Q: What does r²SCAN give for Cd2HgZnS4 (Cm)?
A: The volume per atom is 24.0 Å3/atom.

Task: estimate the HSE06 result for PbSe3SnTl2 (Cm) (lattice parameters set to Tl2SnPbS3 values) (remark: doubtful).
Answer: computed min. direct gap 0.912 eV

Task: estimate the PBEsol+D3(BJ) result for ordered RbCl0.25Br0.75 (Pm-3m) (uniaxially strained by +2.4% along [110]).
Answer: lowest optical phonon frequency at Γ (imaginary shown as negative) 27.75 cm^-1

Task: estimate the GGA-PBEsol result for Ca4Cd4Ge3Si (I4mm).
Answer: polycrystalline transverse sound velocity 2.551 km/s and Debye temperature derived from elastic moduli 296.8 K

Task: estimate the HISS result for Nb5W3 (R32).
Answer: volume per atom 17.4 Å3/atom

Task: estimate the GGA-PBEsol result for AgGa2NaO4 (R-3m) (superlattice period 1 + 1) (remark: doubtful: the gap is so narrow that the bands may be inverted).
Answer: reciprocal of the direction-averaged inverse hole effective mass 2.553 mₑ

Q: What does HSE06 give for Ge3PbSi2 (P3m1)?
A: The single-crystal elastic constant C33 is 146.9 GPa, the single-crystal elastic constant C44 is 34.57 GPa, the Hill-averaged Poisson ratio is 0.246, the longitudinal acoustic velocity (polycrystalline average) is 4.661 km/s, the polycrystalline transverse sound velocity is 2.705 km/s and the Debye temperature derived from elastic moduli is 308.3 K.

Task: estimate the GGA-PBEsol result for In2Al3GaAs4P2 (Cm) (at 4 GPa).
Answer: volume per atom 22.4 Å3/atom

Q: What does HSE06 give for Al2La3 (Immm)?
A: The computed band gap is 0.00 eV.

Task: estimate the r²SCAN+D3(BJ) result for BiNbO4 (C2/c).
Answer: ΔE_f -2.31 eV atom⁻¹

Task: estimate the BEEF-vdW result for TiMoS3Se (P3m1) (+2.25% uniaxial strain along [11-20], other dimensions held).
Answer: D(E) averaged from about 0.2 eV below to about 0.2 eV above E_F 0.405 states/eV per atom, ΔE vs. the undeformed cell 4.415 meV/atom and uniaxial stress (tension positive) 3.165 GPa

Q: What does HSE06 give for Ga3SnCN3 (Pm)?
A: The electron effective mass m* is 0.17 mₑ.

Task: estimate the PET-OMat-S (machine-learned potential) result for AuPt7 (Fm-3m).
Answer: ΔE_f 0.02 eV atom⁻¹

Q: What does HSE06 give for Ag2Ga2TeSe3 (C2)?
A: The volume per atom is 26.5 Å3/atom.

Task: estimate the PBEsol on HSE06 bands+SOC result for AuH2Li (R-3m).
Answer: electron mobility averaged over all directions at room temperature 1454 cm² V⁻¹ s⁻¹, electron mobility perpendicular to the c axis at room temperature 1985 cm² V⁻¹ s⁻¹, c-axis component of the electron mobility tensor at room temperature 392.4 cm² V⁻¹ s⁻¹, electron mobility along the stress direction at room temperature 392.4 cm² V⁻¹ s⁻¹, average electron mobility perpendicular to the stress at room temperature 1985 cm² V⁻¹ s⁻¹ and μ_h along c at room temperature 133.9 cm² V⁻¹ s⁻¹

Task: estimate the HISS result for Al3As2InN2 (P3m1) (under 5 GPa).
Answer: computed band gap 0.00 eV

Task: estimate the r²SCAN result for IMgSbSe2 (C2/m) (uniaxially strained by -1.6% along [100]).
Answer: lattice constant a 13.33 Å, lattice constant b 4.073 Å, cell parameter along the c axis 10.38 Å, D_calc 5.081 g/cm³, average nearest-neighbor distance 2.703 Å and shortest bond length from I to its first coordination sphere 2.842 Å

Task: estimate the evGW0@r²SCAN result for Cs2AgRhH6 (P-3m1).
Answer: computed band gap 4.70 eV

Q: What does LDA give for B2 RhSc?
A: The volume per atom is 15.7 Å3/atom.
Measurements on it find a volume of 16.45 Å³/atom (diffraction).

Q: What does GGA-PBEsol give for Al2InN3 (P-3m1) (under 3 GPa)?
A: The computed band gap is 2.57 eV.

Q: What does HSE06 give for La2PtGe3 (Imm2)?
A: The D(E) averaged from about 0.2 eV below to about 0.2 eV above E_F is 0.373 states/eV per atom.

Q: What does r²SCAN give for Al2Cu2SSe3 (Pm)?
A: The computed band gap is 2.74 eV.

Task: estimate the GGA-PBEsol result for NaNiO2 (P21/c) ([100], [010] shear strain component = +4.5%).
Answer: computed band gap 0.00 eV

Task: estimate the GGA-PBEsol result for Fe2MnRh3Zr6 (Cmmm) (remark: doubtful: it relaxed to a cell whose proportions differ from the given one's by over 8%).
Answer: volume per atom 16.3 Å3/atom

Q: What does r²SCAN+rVV10 give for AlCu2 (I4/mmm)?
A: The D(E) averaged from about 0.2 eV below to about 0.2 eV above E_F is 0.224 states/eV per atom and the mean Fermi speed is 10.74 10⁵ m/s.

Task: estimate the GW (G0W0@HSE06) result for CdI2-type Se2Sn (uniaxially strained by +0.75% along [1-100]).
Answer: computed min. direct gap 2.054 eV
When unstrained Se2Sn (CdI2 type (C6), P-3m1) is measured, the smallest direct gap is 1.62 eV (direct transition, optical absorption).

Q: What does vdW-DF3-opt2 give for AgAuIn2O4 (P-6m2) (under 4 GPa)?
A: The volume per atom is 14.4 Å3/atom.

Task: estimate the BEEF-vdW result for CdHgMg2Te4 (I-4).
Answer: Debye temperature derived from elastic moduli 158.0 K

Q: What does PET-OMat-S (machine-learned potential) give for GaIr3La2 (R-3m) (remark: without LO-TO splitting)?
A: The highest optical phonon frequency at Γ is 230 cm^-1.

Q: What does r²SCAN0 give for Ba4Br4IP (Cm)?
A: The computed band gap is 3.25 eV.

Task: estimate the r²SCAN result for SrH2SnO2BrCl (Cm).
Answer: volume per atom 18.4 Å3/atom

Q: What does HSE06 give for Ag2In2SSe3 (C2)?
A: The lattice constant a is 13.18 Å, the lattice constant b is 6.131 Å, the cell parameter along the c axis is 6.076 Å, the D_calc is 5.421 g/cm³, the average nearest-neighbor distance is 2.550 Å and the lattice angle β of the conventional cell is 117.0 deg.